Calculated properties

LiPd₂Sn (110) in Fm3̄m, 6.6 Å film by DFT (PBEsol) => surface formation energy 1.1 J m-2
InGaSe2 in Pmn21 by PET-OMAD-S (machine-learned potential) => arithmetic mean of the Voigt and Reuss shear moduli 19.58 GPa, polycrystalline Young's modulus (Hill) 48.28 GPa, Poisson's ratio from the Hill-averaged bulk and shear moduli 0.233
2H-WSSe in P6₃mc, sheet, 4 layers by PBE+D3(BJ) => ⟨dNN⟩ 2.453 angstrom, separation of the outermost nuclei along the surface normal 21.99 angstrom, avg. interlayer spacing 6.240 angstrom
Ga4P2NAs in Pm by r2SCAN meta-GGA => computed energy band gap 0.0 eV
barium manganese arsenide in I4/mmm by DFT (PBEsol) => density of electronic states g(E) within roughly 0.4 eV on either side of the Fermi level 0.415 states/eV per atom, largest on-site spin moment 3.116 μ_B [expt.: ordered moment 3.9 μB (ThCr2Si2 type, for Mn)]
Cd₂SnSiO₆ in R3 by DFT (PBE) => average volume per atom 12 A^3/atom
NbMn (010) in Cmmm, 4.5 Å film by DFT (PBE) => work function Φ 4.4 eV
Cu₅AuSn₂ in Amm2, neutral Au vacancy, 32-atom cell by r2SCAN meta-GGA => average nearest-neighbor outward relaxation at the defect site -0.090 angstrom, displacement d_max of the most displaced host atom 0.237 angstrom